1. VSnSe4 in P-3m1, -3.6% biaxial strain in the (0001) plane, other dimensions held: LDA spin polarization near EF 13.70 %, maximum local spin moment 0.790 Bohr magnetons
2. Sc₂MnS₄Cl₂ in No. 139: LDA (remark: doubtful: the average over energy may be far from the value at the Fermi level itself, and can even change the other way) spin polarization near EF 87.08 %
3. VSiC₂ in No. 115: GGA-PBE (remark: doubtful) spin polarization near EF 26.05 %
4. cubic perovskite SRO: GGA-PBEsol spin polarization near EF 9.66 %, G_VRH 79.75 GPa, modulus of elasticity (Hill average) 208.8 GPa, c11 310.7 GPa, c12 117.9 GPa, c44 70.26 GPa; vs measured: SrRuO3 (Pnma): shear modulus 60.1 GPa (sound velocities), Young's modulus 161 GPa (sound velocities)
5. MnGaGe in No. 129, (100) in-plane biaxial strain of -0.5%: GGA-PBE (remark: doubtful) spin polarization near EF -35.17 %
6. VAlO₃ in No. 148, (0001) in-plane biaxial strain of -1.5%: LAK spin polarization near EF 100 %, maximum local spin moment 1.843 Bohr magnetons
7. ferrous chloride (FeCl₂) in No. 136, under biaxial strain of -2.4% in the (001) plane, other dimensions fixed: GGA-PBE (remark: not the ground state) spin polarization near EF -100 %, maximum local spin moment 3.475 Bohr magnetons, average in-plane stress (tensile positive) -2.572 GPa; vs measured: unstrained FeCl2 (hexagonal, R-3m): ordered moment 4.4 μB (for Fe, neutron diffraction)
8. Ir₂NbMoO₈ in No. 6: GGA-PBE spin polarization near EF 27.65 %
9. CoAuCuIn in No. 216: LDA (remark: doubtful) spin polarization near EF -22.91 %
10. Sr₂HfRuO₆ in No. 123: r²SCAN (remark: doubtful) spin polarization near EF -89.89 %
11. YTiSi in No. 129: r²SCAN spin polarization near EF -28.98 %, maximum local spin moment 0.686 Bohr magnetons
12. SrRu2GeO6 in P4/mmm, at 2 GPa: GGA-PBEsol spin polarization near EF 1.71 %
13. vanadium diselenide (VSe₂), nanosheet, +2.4% in-plane biaxial strain: r²SCAN (remark: not the ground state) spin polarization near EF 83.01 %, maximum local spin moment 1.297 Bohr magnetons, strain-induced change in total energy 10.83 meV per atom, avg. in-plane σ2D (tension > 0) 1.970 N/m
14. SrCaRu₂O₆ in No. 123: revPBE spin polarization near EF 2.94 %
15. V₂STe₂ in No. 187: GGA-PBEsol spin polarization near EF -51.00 %, maximum local spin moment 1.040 Bohr magnetons
16. calcium iridate (CaIrO₃) in No. 63, pressure: 12 GPa: r²SCAN spin polarization near EF -64.04 %
17. cobalt chromate (CoCrO₄) in No. 63: GGA-PBE spin polarization near EF -86.13 %, maximum local spin moment 2.428 Bohr magnetons
18. Mn₃Co₆Ga₂Sn in No. 164, -3.6% [0001] uniaxial strain: GGA-PBEsol (remark: doubtful: the average over energy may be far from the value at the Fermi level itself, and can even change the other way) spin polarization near EF 58.77 %
19. LaMn₃Si₂ in No. 191, lattice parameters set to LaOs₃Si₂ values: GGA-PBEsol spin polarization near EF -61.47 %, maximum local spin moment 2.281 Bohr magnetons
20. spinel-type Fe₂AlO₄: GGA-PBEsol (remark: doubtful: the average over energy may be far from the value at the Fermi level itself, and can even change the other way) spin polarization near EF -71.77 %
21. SrCaMn₂Bi₄ in No. 99: rSCAN (remark: not the ground state) spin polarization near EF -28.91 %, maximum local spin moment 4.158 Bohr magnetons
22. WVN2 in P4/mmm: AM05 (remark: doubtful) spin polarization near EF 12.75 %, maximum local spin moment 0.486 Bohr magnetons
23. Mg2LaNi9 in R-3m, -1% biaxial strain in the (0001) plane: GGA-PBEsol (remark: doubtful) spin polarization near EF -17.76 %
24. VIrS4 in P21/c, at 5 GPa: GGA-PBE spin polarization near EF 2.63 %, maximum local spin moment 1.512 Bohr magnetons